| Crystal | Space group | System | Functional | Remark | Result | lab value |
|---|---|---|---|---|---|---|
| Ti2Pd3In | P-3m1 | - | r²SCAN | - | a 4.495 angstrom; unit-cell parameter c 11.18 angstrom | - |
| La6Ni2In2SbS13 | P3, trigonal | - | r²SCAN | not the ground state | a 10.26 angstrom; unit-cell parameter c 6.496 angstrom | - |
| MoTlOI4 | C2 | - | r²SCAN+rVV10 | not the ground state | a 14.28 angstrom; b 4.014 angstrom; unit-cell parameter c 8.187 angstrom; ρ 6.109 g/cm^3; mean nearest-neighbour distance 2.555 angstrom; angle between the a and c axes of the conventional cell 107.3 deg | - |
| LiLaSn2 | Cmcm, orthorhombic | Lu_La, 25% Lu doping | r²SCAN | doubtful: the cells may differ in a second way, such as a distortion that only some of them made, so their differences needn't come from the stated change | a 4.605 angstrom; b 19.10 angstrom; unit-cell parameter c 4.500 angstrom; mean distance between the dopant and its 14 nearest neighbours 3.497 angstrom; per-atom volume change ΔV/V_0 -2.292 % | - |
| zinc aluminum selenide | P-42m, tetragonal | - | r²SCAN | - | a 5.450 angstrom; unit-cell parameter c 5.639 angstrom | - |
| LiLa2FeO6 | R-3 | P substituting for Li, 1 in 4 | r²SCAN | not the ground state | a 5.462 angstrom; unit-cell parameter c 13.13 angstrom; mean distance between the dopant and its 6 nearest neighbours 1.725 angstrom; per-atom volume change ΔV/V_0 0.878 % | - |
| Sc6FeTe2 | P-62m, hexagonal | Mn_Fe, 16.7% Mn doping | GGA-PBEsol | - | a 7.614 angstrom; unit-cell parameter c 3.742 angstrom; mean distance between the dopant and its 6 nearest neighbours 2.597 angstrom; per-atom volume change ΔV/V_0 0.144 % | - |
| hexagonal InGaO3 | - | Re_Ga, 1 in every 6 substituted | GGA-PBEsol | - | a 3.362 angstrom; unit-cell parameter c 12.11 angstrom; mean distance between the dopant and its 5 nearest neighbours 2.017 angstrom; per-atom volume change ΔV/V_0 1.851 % | - |
| full-Heusler Ba2AuSb | - | - | HSE | - | a 5.852 angstrom; b 5.852 angstrom; unit-cell parameter c 8.276 angstrom; ρ 6.954 g/cm^3; mean nearest-neighbour distance 3.583 angstrom; mean nearest-neighbour (NN) distance of antimony for a coordination number of 8 3.583 angstrom | - |
| La5SiTe4 | I4/m, tetragonal | Y_La (next to 2 Si and 4 Te), 1 in every 20 substituted | r²SCAN | - | a 10.20 angstrom; unit-cell parameter c 6.432 angstrom; mean distance between the dopant and its 6 nearest neighbours 3.145 angstrom; per-atom volume change ΔV/V_0 -0.712 % | - |
| In7P5Sb2 | P1, triclinic | Cd_In (site 1 of 7), 1 in every 14 substituted | r²SCAN | - | a 4.255 angstrom; b 7.416 angstrom; unit-cell parameter c 13.08 angstrom; mean distance between the dopant and its 4 nearest neighbours 2.673 angstrom; per-atom volume change ΔV/V_0 -0.354 % | - |
| LuAlB2O6 | R-3, rhombohedral | N_O, 1 in every 24 substituted | HSE | - | a 4.674 angstrom; unit-cell parameter c 15.15 angstrom; mean shortest interatomic distance from the doping site 1.437 angstrom; per-atom volume change ΔV/V_0 0.644 % | - |
| Ir7Rh | Fm-3m, cubic | - | r²SCAN | - | a 7.678 angstrom | - |
| NiAs-type PtSn | P6_3/mmc, hexagonal | Hf_Sn, 1 in every 16 substituted | r²SCAN | - | a 4.142 angstrom; unit-cell parameter c 5.470 angstrom; mean distance between the dopant and its 6 nearest neighbours 2.742 angstrom; per-atom volume change ΔV/V_0 0.111 % | - |
| alpha-zinc orthovanadate | - | - | GGA-PBEsol | - | a 6.041 angstrom; b 11.52 angstrom; unit-cell parameter c 8.237 angstrom | a = 6.114, b = 11.53, c = 8.301 Å (powder X-ray diffraction, on the paper's own axes) |
| 1T-hafnium diselenide | P-3m1, trigonal | In_Hf, 25% In doping | r²SCAN+D3(BJ) | - | a 3.786 angstrom; unit-cell parameter c 6.106 angstrom; mean distance between the dopant and its 6 nearest neighbours 2.741 angstrom; per-atom volume change ΔV/V_0 0.072 % | - |
| Sn3GeSSe7 | P3m1, trigonal | Sb_Se (site 7 of 7), 1 in every 28 substituted | r²SCAN+D3(BJ) | - | a 3.761 angstrom; unit-cell parameter c 24.44 angstrom; mean distance between the dopant and its 3 nearest neighbours 2.757 angstrom; per-atom volume change ΔV/V_0 -0.285 % | - |
| Rb2KTlI4 | P2/m, monoclinic | - | HSE | - | a 8.923 angstrom; b 5.151 angstrom; unit-cell parameter c 8.927 angstrom | - |
| MgZn3O4 | Cmmm | - | r²SCAN | - | a 6.018 angstrom; b 8.513 angstrom; unit-cell parameter c 3.015 angstrom | - |
| SrAg2GaSi | I4mm, tetragonal | - | GGA-PBEsol | - | a 4.441 angstrom; unit-cell parameter c 10.31 angstrom; ρ 6.551 g/cm^3; mean nearest-neighbour distance 2.667 angstrom; minimum nearest-neighbour distance 2.435 angstrom | - |
| full-Heusler MnCo2Sn | - | Pt_Mn, 1 in every 8 substituted | GGA-PBEsol | - | a 5.925 angstrom; mean distance between the dopant and its 8 nearest neighbours 2.578 angstrom; per-atom volume change ΔV/V_0 1.249 % | - |
| Ca2MgRh4As3 | P-4m2 | Bi substituting for As (4-fold site), 1 in 12 | r²SCAN | - | a 4.072 angstrom; unit-cell parameter c 10.89 angstrom; mean distance between the dopant and its 4 nearest neighbours 2.981 angstrom; per-atom volume change ΔV/V_0 1.365 % | - |
| Zr2Pd9Zn | P4/mmm, tetragonal | - | GGA-PBEsol | - | a 3.949 angstrom; unit-cell parameter c 11.70 angstrom | - |
| ZrTi2N4 | Cmcm, orthorhombic | - | r²SCAN | - | a 2.980 angstrom; b 9.778 angstrom; unit-cell parameter c 9.972 angstrom; ρ 5.556 g/cm^3; mean nearest-neighbour distance 2.048 angstrom; mean nearest-neighbour (NN) distance of titanium for a coordination number of 6 2.066 angstrom | - |